ThSb2 (P4/nmm): theory against experiment

Lattice constant c
- calculated, DFT-PBEsol: 8.999 Å
- calculated, DFT (r2SCAN): 9.18 Å
- experiment: 9.17 Å (Fe2As type)
- experiment: 9.172 Å (diffraction)
- experiment: 9.154 Å (tetragonal)

Lattice constant a
- calculated, DFT (r2SCAN): 4.407 Å
- calculated, DFT-PBEsol: 4.366 Å
- experiment: 4.353 Å (Cu2Sb type (C38), X-ray diffraction)

Volume
- calculated, MACE-MPA-0 (machine-learned potential): 29.75 Å³/atom
- calculated, PET-MAD-S 1.6 (machine-learned potential): 29.35 Å³/atom
- calculated, DFT (r2SCAN): 29.84 Å³/atom
- calculated, r2SCAN+SOC: 29.83 Å³/atom
- calculated, DFT (LDA): 28.06 Å³/atom
- calculated, r2SCAN+rVV10: 29.45 Å³/atom
- calculated, BLYP: 32 Å³/atom
- calculated, DFT-PBEsol: 28.55 Å³/atom
- calculated, PET-OMat-S (machine-learned potential): 29.87 Å³/atom
- calculated, DFT-PBE: 29.82 Å³/atom
- experiment: 28.97 Å³/atom (diffraction)